Computed values

| Formula | Symmetry | System | experimental value | Functional | Remark | Result |
|---|---|---|---|---|---|---|
| LiAlW2O8 | P2 | - | - | HSE06@PBE | - | calculated band gap 4.83 eV |
| BiSbTe3 | - | nanosheet, +3.2% equibiaxial in-plane strain | - | DFT-PBEsol | - | calculated band gap 0.46 eV |
| Ga5AlN6 | Cm | at a pressure of 2.5 GPa | - | BLYP+D3(BJ) | - | volume 11.4 Å³ per atom |
| Al5P2As3 | Cm | - | - | DFT (LDA) | - | energy of formation -0.53 eV per atom |
| BaCr2O5 | C2/m | - | - | PBE+U | - | energy of formation -2.35 eV per atom |
| TaNbN2 | Imm2 | Imm2-type order, 58% pairs of dissimilar atoms | - | PET-OMat-S (machine-learned potential) | - | volume 11.0 Å³ per atom |
| Ni3Cu3Sn2 | R-3m | - | - | DFT-r2SCAN | - | volume 13.3 Å³ per atom |
| MnSnBi | Fmmm | -2.25% biaxial strain in the (010) plane | - | MACE-MPA-0 (machine-learned potential) | - | energy relative to the unstrained cell 7.863 meV/atom; mean in-plane stress, positive in tension -2.633 GPa |
| K2PbSnBr6 | P4/mmm | - | - | PBEsol+D3 | - | calculated band gap 0.93 eV |
| Ag2HgSnSe4 | I-42m | - | - | MACE-MPA-0 (machine-learned potential) | - | lowest optical phonon at the zone centre (negative if imaginary) 23.18 cm⁻¹ |
| MgPb2S2Se | P3m1 | - | - | GW (G0W0 from PBE) | - | calculated smallest direct gap 2.343 eV |
| BiSb3Se4Te2 | Pm | (001) biaxial strain, ε∥ = +3%, ε⊥ = 0 | - | HSEsol | - | calculated smallest direct gap 0.614 eV |
| W2Pt | Fm-3m | at the lattice parameters of W2Ni | - | PBEsol+SOC | - | density of states within about 0.2 eV of the Fermi level 0.949 states/eV per atom; mean Fermi velocity 5.082 10⁵ m/s |
| LiInO2 | I41/amd | +3.6% biaxial strain in the (100) plane, other dimensions held | LiInO2 (I41/amd): optical gap = 4.0 eV (from a Tauc plot, at an unstated temperature, by diffuse reflectance, on a powder) | mBJ | - | calculated band gap 3.43 eV |
| platinum monogermanide | F-43m | - | - | DFT-PBEsol | without LO-TO splitting | top optical phonon 233 cm⁻¹ |
| AlSi2O6 | C222 | - | - | DFT-PBE | - | density of states within about 0.2 eV of the Fermi level 0.681 states/eV per atom |
| Er6Co2Sn | Immm | - | - | DFT-PBE | 4f levels left out | calculated gap between filled and empty bands at the mesh's k-points, which can be wider than the band gap (0 if under 0.1 eV) 0.00 eV |
| rutile hafnia | - | - | HfO2 (monoclinic, P21/c): band gap = 5.7 eV | GW (G0W0 from PBE) | - | calculated band gap 5.70 eV |
| SnGe2SiO8 | Imm2 | - | - | HSE06+D3(BJ) | - | calculated band gap 3.64 eV |
| SnSi2C3 | I-4m2 | -1.2% biaxial strain in the (001) plane | - | MACE-MPA-0+D3(BJ) (machine-learned potential) | - | volume 11.8 Å³ per atom |
| BiInSb2Te6 | - | sheet, +1.2% biaxial strain in its plane | - | PBE+D3 | doubtful | ionization potential 5.03 eV |
| Y3Sc2In3N8 | Cm | +3% biaxial strain in the (010) plane | - | PBE0 | - | calculated smallest direct gap 2.580 eV |
| W2Fe4O9 | P-3c1 | - | - | DFT-r2SCAN | - | largest spin moment on one atom 3.940 μB |
| In2GaAlO6 | P-6m2 | (11-20)-plane biaxial strain: +1.5% | - | HSE06@PBE | - | calculated band gap 3.00 eV |